{"formula": "Hf2WVO8", "sg": "#12", "case": "-2% (001) biaxial strain", "xc": "DFT (PBE)", "a-axis lattice constant [Å]": 9.413, "lattice constant b [Å]": 6.143, "lattice parameter c [Å]": 4.919, "density [g/cm3]": 8.404, "average nearest-neighbor distance ⟨dNN⟩ [Å]": 1.997, "distance from tungsten to the closest atom in its first coordination shell [Å]": 1.950}
{"formula": "PtNiSi2", "sg": "#31", "case": "+1.5% uniaxial strain parallel to [010]", "xc": "DFT (PBEsol)", "a-axis lattice constant [Å]": 3.473, "lattice constant b [Å]": 5.420, "lattice parameter c [Å]": 5.741, "density [g/cm3]": 9.525, "average nearest-neighbor distance ⟨dNN⟩ [Å]": 2.346, "distance from nickel to the closest atom in its first coordination shell [Å]": 2.344}
{"formula": "CrFeSb2", "sg": "#164", "xc": "DFT (PBEsol)", "a-axis lattice constant [Å]": 3.937, "lattice parameter c [Å]": 5.280, "density [g/cm3]": 8.231, "average nearest-neighbor distance ⟨dNN⟩ [Å]": 2.588}
{"formula": "ordered In0.5Ga0.5Te", "sg": "#23", "case": "-1% (010) biaxial strain", "xc": "DFT (PBEsol)", "a-axis lattice constant [Å]": 6.776, "lattice constant b [Å]": 8.200, "lattice parameter c [Å]": 8.116, "density [g/cm3]": 6.478, "average nearest-neighbor distance ⟨dNN⟩ [Å]": 2.859, "distance from tellurium to the closest atom in its first coordination shell [Å]": 2.665}
{"formula": "gamma-P3N5", "case": "-3.6% (001) biaxial strain", "experiment": "P3N5 (Imm2): a = 2.613 Å (powder XRD, on the paper's own axes); unstrained P3N5 (γ, Imm2): density 3.65 g/cm³", "xc": "DFT-LDA", "a-axis lattice constant [Å]": 2.516, "lattice constant b [Å]": 12.34, "lattice parameter c [Å]": 4.409, "density [g/cm3]": 3.953, "average nearest-neighbor distance ⟨dNN⟩ [Å]": 1.650, "distance from nitrogen to the closest atom in its first coordination shell [Å]": 1.561}
{"formula": "Sn2GeC", "sg": "#24", "xc": "DFT (PBEsol)", "a-axis lattice constant [Å]": 5.556, "lattice constant b [Å]": 5.710, "lattice parameter c [Å]": 10.56, "density [g/cm3]": 6.382, "average nearest-neighbor distance ⟨dNN⟩ [Å]": 2.247, "distance from tin to the closest atom in its first coordination shell [Å]": 2.231}
{"formula": "Y4Co7Ge6", "sg": "#229", "xc": "DFT (PBE)", "a-axis lattice constant [Å]": 8.127}
{"formula": "Sr8V4O17", "sg": "#44", "xc": "PBE+U", "a-axis lattice constant [Å]": 7.949, "lattice constant b [Å]": 19.96, "lattice parameter c [Å]": 5.807}
{"formula": "LaCr2Tl2Al8", "sg": "Cmcm", "xc": "DFT (PBE)", "a-axis lattice constant [Å]": 9.597, "lattice constant b [Å]": 10.73, "lattice parameter c [Å]": 9.471}
{"formula": "LiIn", "sg": "#123", "xc": "DFT (PBEsol)", "remark": "doubtful: the k-mesh, or the interpolation on it, may be too coarse", "a-axis lattice constant [Å]": 3.394, "lattice parameter c [Å]": 3.239}
{"formula": "NbSiC2", "sg": "#186", "xc": "DFT (PBE)", "a-axis lattice constant [Å]": 3.224, "lattice parameter c [Å]": 11.05, "density [g/cm3]": 4.841, "average nearest-neighbor distance ⟨dNN⟩ [Å]": 1.967}
{"formula": "HfTaNb2C4", "sg": "#65", "xc": "r2SCAN meta-GGA", "a-axis lattice constant [Å]": 6.382, "lattice constant b [Å]": 9.030, "lattice parameter c [Å]": 3.187, "density [g/cm3]": 10.73, "average nearest-neighbor distance ⟨dNN⟩ [Å]": 2.243, "distance from niobium to the closest atom in its first coordination shell [Å]": 2.255}
{"formula": "Mo3VSe4Te4", "sg": "#8", "case": "-0.5% uniaxial strain parallel to [100]", "xc": "r2SCAN+rVV10", "a-axis lattice constant [Å]": 27.49, "lattice constant b [Å]": 3.435, "lattice parameter c [Å]": 5.961, "density [g/cm3]": 7.013, "average nearest-neighbor distance ⟨dNN⟩ [Å]": 2.581, "distance from selenium to the closest atom in its first coordination shell [Å]": 2.494}
{"formula": "ZrCl3", "sg": "#193", "case": "-0.75% uniaxial strain parallel to [1-100]", "experiment": "unstrained ZrCl3 (P63/mcm): a = 6.384, c = 6.134 Å (powder, Guinier X-ray diffraction); unstrained ZrCl3 (phase not stated): density 3.05 g/cm³", "xc": "PBE+D3(BJ)", "a-axis lattice constant [Å]": 6.298, "lattice parameter c [Å]": 6.008, "density [g/cm3]": 3.164, "average nearest-neighbor distance ⟨dNN⟩ [Å]": 2.544, "distance from zirconium to the closest atom in its first coordination shell [Å]": 2.543, "d_max from Zr to its first coordination shell [Å]": 2.544}
{"formula": "HfSi3C4", "sg": "#156", "case": "under 10 GPa pressure", "xc": "r2SCAN meta-GGA", "a-axis lattice constant [Å]": 3.128, "lattice parameter c [Å]": 21.00, "density [g/cm3]": 5.802, "average nearest-neighbor distance ⟨dNN⟩ [Å]": 1.904, "distance from carbon to the closest atom in its first coordination shell [Å]": 1.844, "d_max from C to its first coordination shell [Å]": 2.140}
{"formula": "Co21Pd6Au", "sg": "P4/mmm", "xc": "DFT (PBE)", "a-axis lattice constant [Å]": 3.665, "lattice parameter c [Å]": 25.54}